DFT results

- lead zirconium oxide (PbZrO$_{3}$) (space group Amm2, no. 38): MACE-MPA-0 (machine-learned potential) volume 15.3 Å³/atom [experiment: volume 14.36 Å³/atom (diffraction)]